Simulation summary

We ran DD-RSH-CAM with spin-orbit coupling on TiRb₂Te₃O₁₂ in R3̄m and found that its calculated bandgap energy is 5.08 eV. When antifluorite disodium oxide (start: r²SCAN) is calculated with GW (G0W0 from r2SCAN), the calculated bandgap energy is 4.53 eV. We ran DFT (r2SCAN) on ordered Ba₀.₅Sr₀.₅O in R3̄m and found that its calculated bandgap energy is 2.94 eV. We ran DFT-LDA on Ir₃YB₂ in P6/mmm and found that its calculated bandgap energy is 0.00 eV. We ran G0W0 with spin-orbit coupling on BiAl(BO3)2 in C2 and found that its calculated bandgap energy is 6.36 eV. We ran HSEsol on clinopyroxene calcium magnesium metasilicate and found that its calculated bandgap energy is 7.02 eV. When TiZr₃Ba₄O₁₂ in P4/mmm is calculated with DFT (r2SCAN), the calculated bandgap energy is 2.24 eV. We ran hybrid DFT (HSE06) on ReNb₇Ba₈O₂₈ in Cm and found that its calculated bandgap energy is 2.64 eV. We ran GW (G0W0 from r2SCAN) on Ca₃C₃Br₂ in Cmcm (start: r²SCAN) and found that its calculated bandgap energy is 2.64 eV. When Y5AsS4 in Immm is calculated with hybrid DFT (HSE06), the calculated bandgap energy is 0.00 eV. When GdYFe2O6 in Pmc21 is calculated with DFT (r2SCAN), the calculated bandgap energy is 1.67 eV. We ran hybrid DFT (HSE06) on Cd₅HgO₆ in C2/m and found that its calculated bandgap energy is 0.27 eV. We ran DFT (r2SCAN) on Y2AgTl in Fm-3m and found that its calculated bandgap energy is 0.00 eV. When MgCdZn2Te4 in I-4 is calculated with G0W0 with spin-orbit coupling, the calculated bandgap energy is 2.42 eV. When ZrGe2O6 in P42/mnm is calculated with hybrid DFT (HSE06), the calculated bandgap energy is 4.45 eV. We ran DFT (r2SCAN) on SrCu2Ga3 in Cmcm and found that its calculated bandgap energy is 0.00 eV. When Na₂Ni(CN)₄·3H₂O in P1̄ is calculated with hybrid DFT (HSE06), the calculated bandgap energy is 4.12 eV. When SnGe₂O₆ in C2/c is calculated with DFT (r2SCAN), the calculated bandgap energy is 3.06 eV. We ran hybrid DFT (HSE06) on CoZn₁₂Cd₃Se₁₆ in I4̄3m and found that its calculated bandgap energy is 2.17 eV. We ran an optimally tuned hybrid with spin-orbit coupling on BiZrO4 in P-1 and found that its calculated bandgap energy is 2.59 eV. We ran r2SCANh on Al₁₈GaIn₁₇P₃₆ in Pm and found that its calculated bandgap energy is 2.36 eV. We ran hybrid DFT (HSE06) on Nb₂YO₅N in Pnma and found that its calculated bandgap energy is 3.42 eV. We ran DD-r2SCANH with spin-orbit coupling on pyrochlore lutetium hafnate in Fd3̄m and found that its calculated bandgap energy is 5.13 eV. When Pd₄Nb₅P₄ in I4/m is calculated with DFT (r2SCAN), the calculated bandgap energy is 0.00 eV. We ran evGW0 on PbCd24Be7O32 in Cm and found that its calculated bandgap energy is 1.33 eV. We ran hybrid DFT (HSE06) on MgPt3O6 in Cmmm and found that its calculated bandgap energy is 1.33 eV. We ran evGW0 on strontium orthostannate in P4₂/ncm and found that its calculated bandgap energy is 5.47 eV. In experiments on Sr2SnO4 (Cmce), the optical gap is 4.6 eV (roughly, at an unstated temperature, by optical absorption). When rock-salt CaS in Fm-3m is calculated with DFT (r2SCAN), the calculated bandgap energy is 2.81 eV. Experiment gives it a band gap of 4.43 eV (NaCl structure, 2 K, indirect, X-Gamma). When boron nitride in Fmm2 is calculated with HSE06+D3, the calculated bandgap energy is 4.77 eV. As measured, BN (hexagonal, P63/mmc) has a band gap of 5.9 eV. We ran hybrid DFT (HSE06) on Cr₃KS₅ in C2/m and found that its calculated bandgap energy is 2.08 eV. We ran r2SCAN+U on Cu2VO3(AsO4) in Cm and found that its calculated bandgap energy is 2.16 eV. We ran hybrid DFT (HSE06) on SbB₃O₆ in C2 and found that its calculated bandgap energy is 5.25 eV.